Computed values

We ran DFT (r2SCAN) on TlLuF₆ (space group P6̄m2, hexagonal) and found that its net magnetic moment is 0.00 μB/atom.
We ran DFT (r2SCAN) on Pa₂TiN₃ (space group Immm, orthorhombic) and found that its net magnetic moment is 0.00 μB/atom.
When PbFe₂O₄ (space group Ama2, orthorhombic) is calculated with r2SCAN+U, the net magnetic moment is 0.00 μB/atom.
When La₂FeN₃ (space group Immm, orthorhombic) is calculated with DFT (r2SCAN), the net magnetic moment is 0.00 μB/atom.
When OsSb₂Te (space group P1̄, triclinic) is calculated with r2SCAN+rVV10, the net magnetic moment is 0.00 μB/atom.
We ran DFT (r2SCAN) on ZrSnF₆ (space group Fm3̄m, cubic) and found that its net magnetic moment is 0.00 μB/atom.
We ran r2SCAN+rVV10 on Rb₂PdSe₆ (space group P4₂/m, tetragonal) and found that its net magnetic moment is 0.00 μB/atom.
When cubic manganese hexafluorozirconate is calculated with r2SCAN+U, the net magnetic moment is 0.00 μB/atom.
We ran r2SCAN+U on manganese(III) fluoride (space group Cmcm, orthorhombic) and found that its net magnetic moment is 0.00 μB/atom.
We ran rev-vdW-DF2 on YBiTe₃ (space group R3m, rhombohedral) and found that its net magnetic moment is 0.00 μB/atom.
When PbFCl-type calcium fluorobromide (space group P4/nmm, tetragonal) is calculated with DFT-PBE, the net magnetic moment is 0.00 μB/atom.
We ran r2SCAN+U on cobalt metavanadate (space group C2/c, monoclinic) and found that its net magnetic moment is 0.00 μB/atom. Measurements on CoV2O6 (P-1) find a saturation moment per atom of 0.3556 μB (single crystal, in a saturating field, magnetisation).
We ran DFT (r2SCAN) on NaAu₃Se₂ (space group C2/m, monoclinic) and found that its net magnetic moment is 0.00 μB/atom.
When Ni₃I₂O₁₂ (space group P3̄, trigonal) is calculated with DFT (r2SCAN), the net magnetic moment is 0.00 μB/atom.
When CsCdAs (space group P4/nmm, tetragonal) is calculated with DFT-PBE, the net magnetic moment is 0.00 μB/atom.
We ran r2SCAN+U on Y-114 (space group Cm, monoclinic) and found that its net magnetic moment is 0.08 μB/atom.